- stishovite (SiO2) (space group P42/mnm), (110) surface, 5.9 Å film: HSE06@PBE ionisation energy 9.47 eV [measured: SiO2 (amorphous): ionisation energy 9.4 eV]
- wurtzite SeZn (space group P6₃mc): MACE-MPA-0 (machine-learned potential) volume 23.8 Å³ per atom [measured: volume 22.39 Å³/atom (diffraction)]